Simulation summary

Q: What does GGA-PBE give for the (100) surface of KLaHf2O6 [Imm2] (11.7 Å film)?
A: The ionization potential is 5.88 eV.

Q: What does DFT-LDA give for the K4BePAs (11-20) surface [R3m, #160] (5.7 Å thick film)?
A: The ionization potential is 1.70 eV.

Task: estimate the PBEsol+D3(BJ) result for the Ga2AsBi (11-20) surface [P3m1, #156] (6.5 Å thick film).
Answer: ionization potential 4.68 eV

Q: What does PBE+D3 give for the magnesium germanium nitride (11-20) surface [P3m1, #156] (8.1 Å thick film)?
A: The ionization potential is 4.93 eV.

Q: What does GGA-PBEsol give for the yttrium orthotantalate (010) surface [P2/c, #13] (16.1 Å thick film)?
A: The ionization potential is 7.44 eV.

Measurements on GeSe (orthorhombic (GeS-type, Pnma)) find an ionisation energy of 5.47 eV (photoemission).
Task: estimate the HSE06@PBE result for a sheet of alpha-GeSe [Pnma] (1 layer).
Answer: ionization potential 4.73 eV

Task: estimate the r²SCAN result for the TiVO4 (100) surface [I-4m2, #119] (3.8 Å thick film).
Answer: ionization potential 5.03 eV

Q: What does DFT-LDA give for the vacancy-ordered double perovskite cesium chlorostannate (111) surface [Fm-3m, #225] (6.2 Å thick film)?
A: The ionization potential is 6.89 eV.

Task: estimate the rev-vdW-DF2 result for a sheet of SnPt3S2Se6 [P2/m, #10] (1 monolayer).
Answer: ionization potential 5.60 eV

Experimentally, ZnTe (F-43m) has an ionisation energy of 5.79 eV.
Q: What does WC give for the wurtzite zinc telluride (10-10) surface (3.8 Å thick film)?
A: The ionization potential is 5.45 eV.

Q: What does GGA-PBEsol give for the hafnium titanate (100) surface [I-4m2, #119] (9.7 Å thick film)?
A: The ionization potential is 6.44 eV.

Task: estimate the DFT-LDA result for the In2Ga2As3Sb (11-20) surface [R3m, #160] (10.6 Å thick film).
Answer: ionization potential 4.88 eV

Q: What does r²SCAN give for the bismuth antimonide (11-20) surface [R3m, #160] (13.3 Å thick film)?
A: The ionization potential is 4.56 eV.

Task: estimate the DFT-LDA result for the CdHgSe2 (11-20) surface [P3m1, #156] (6.6 Å thick film).
Answer: ionization potential 5.95 eV

Q: What does vdW-DF-cx give for the InGaS3 (10-10) surface [R32, #155] (7.4 Å thick film)?
A: The ionization potential is 6.19 eV.

Measurements on SiO2 (amorphous) find an ionisation energy of 9.4 eV.
Q: What does RPBE give for the (0001) surface plane of low quartz (silicon(IV) oxide) (7.3 Å thick film)?
A: The ionization potential is 8.38 eV.

Task: estimate the r2SCAN+D4 result for a sheet of BiSbSeTe2 [R3m] (3 layers) (remark: doubtful).
Answer: ionization potential 4.76 eV

Q: What does HSE give for a (110) film of indium monophosphide (film thickness ~8 Å)?
A: The ionization potential is 5.64 eV.

Task: estimate the r²SCAN result for a sheet of SiH [P-3m1] (3 layers).
Answer: ionization potential 5.27 eV

Task: estimate the HSE result for a (111) film of caesium hexachlorogermanate (approximately 11 Å thick, with Li on the outermost Cs sites).
Answer: ionization potential 8.68 eV

Task: estimate the r²SCAN result for the KSbS2 (001) surface [C2/c, #15] (11.9 Å thick film).
Answer: ionization potential 4.96 eV

Task: estimate the r2SCAN+rVV10 result for a sheet of Hf2ZrSe4Te2 [C2/m] (1 layer).
Answer: ionization potential 5.02 eV

Task: estimate the BLYP result for the MgZnO2 (11-20) surface [P3m1, #156] (6.6 Å thick film).
Answer: ionization potential 5.70 eV

Task: estimate the HSE06@PBE result for a (110) film of indium monoantimonide (approximately 9 Å thick, with As on the outermost Sb sites).
Answer: ionization potential 4.96 eV